Computed values

Within HSE06@PBE, WMo3O12 [Pm] is found to have a calculated band gap of 3.01 eV.
Bi2IrFeO6 [P4mm] was studied in revPBE, where its calculated band gap equals 0.00 eV.
Within rev-vdW-DF2, GeSb2S4 [R3m] (-2.4% biaxial strain in the (0001) plane) is found to have a volume of 22.7 Å³/atom.
Zr2Ta3NbN6 [P-6m2] was studied in r2SCAN meta-GGA, where its volume equals 11.0 Å³/atom.
Within DFT (PBE), TmAu [Pm-3m] (on the lattice of TmHg) is found to have a largest spin moment on one atom of 1.322 μB.
Ta2O5 [Pmm2] was studied in PBE0@PBE, where its calculated smallest direct gap equals 5.106 eV. Experiment gives Ta2O5 (Amm2) a band gap of 4.0 eV (powder, diffuse reflectance).
Within DFT (PBEsol), Pb2TiSnO6 [Pmm2] (+2.4% biaxial strain in the (001) plane, other dimensions held) is found to have an energy relative to the unstrained cell of 14.62 meV/atom and a mean in-plane stress, positive in tension of 7.160 GPa.
cubic perovskite LaAlO3 (+1.6% biaxial strain in the (001) plane) was studied in PW91 (remark: doubtful), where its hole mass (harmonic mean over directions) equals 0.928 m_e.
MnCo3 [P-6m2] was studied in DFT (PBE), where its formation energy equals 0.06 eV/atom.
GaBAs2 [R3m] was studied in PW91 (remark: doubtful: the gap is so narrow that the bands may be crossed or inverted), where its calculated band gap equals 0.13 eV.
MnFeAl2Sn2 [P-4m2] (-2.4% biaxial strain in the (001) plane) was studied in MACE-MPA-0 (machine-learned potential), where its volume equals 16.9 Å³/atom.
Mg4S2SeTe [P3m1] was studied in DFT (PBE) (remark: without LO-TO splitting), where its highest zone-center phonon frequency equals 352 cm-1.